With HSE06 with spin–orbit coupling, we obtain for conduction-band electrons in SrPS4 (P-1, #2) a highest power factor over relaxation time (300 K) of 14 ×10¹⁰ W/(m K² s), a highest power factor over relaxation time (600 K) of 19 ×10¹⁰ W/(m K² s) and a highest power factor over relaxation time (900 K) of 20 ×10¹⁰ W/(m K² s).
With r²SCAN, we obtain for SrCaZn2F8 (I-4) a strongest Raman line of 479 cm-1, a strongest Raman line percent of area of 27, a strongest Raman line efficiency of 11 ×10⁻⁹ per cm per sr, a total Raman efficiency of 41 ×10⁻⁹ per cm per sr and a mean electronic permittivity of 2.25.
Calculations on niobium pentafluoride (Pmc21, #26) with r²SCAN+rVV10 yield a highest phonon frequency of 768 cm-1, a highest longitudinal phonon frequency at gamma of 768 cm-1, a mean phonon frequency of 305 cm-1, a Debye temperature of the mean phonon frequency of 584 K, a widest phonon gap of 143 cm-1 and a zero point energy of 56.7 meV/atom.
Calculations on kutnahorite (CaMn(CO3)2) with r²SCAN+U yield a mean phonon frequency (Ca) of 211 cm-1, a mean phonon frequency (Mn) of 185 cm-1, a mean phonon frequency (C) of 1010 cm-1 and a mean phonon frequency (O) of 507 cm-1.
With r²SCAN, we obtain for rhombohedral LaOF (R-3m) (at 300 K) a lattice thermal conductivity of 7.1 W/(m K), an isotopically pure lattice thermal conductivity of 7.1 W/(m K), a lattice thermal conductivity in 100 nm grains of 4.9 W/(m K), a lattice thermal diffusivity of 3.1 mm²/s, an isochoric heat capacity of 2.26 MJ/(m³ K) and a heat capacity weighted anharmonic linewidth percent of frequency of 2.2.
With r²SCAN, we obtain for the XPS O 1s signal of Y2BiO2 (yttrium bismuth oxide) (I4/mmm, #139) (reference: IrO2, in space group 136) a binding energy from the Fermi level of 530.02 eV, a binding energy shift of 0.02 eV, an initial state part of the shift of -1.11 eV and a screening part of the shift of 1.13 eV.
In experiments on Ba2InAlO5 (P63/mmc), the volume is 15.78 Å³/atom (diffraction). With r²SCAN, we obtain for Ba2InAlO5 (barium indium aluminum oxide) (P63/mmc, #194) a volume of 16.3 Å³/atom.
Calculations on Th2Re2Si2C (C2/m, #12) with HSE06 with spin–orbit coupling yield a undoped Seebeck coefficient (300 K) of -16 μV/K, a undoped Seebeck coefficient (600 K) of -17 μV/K and a undoped Seebeck coefficient (900 K) of -15 μV/K.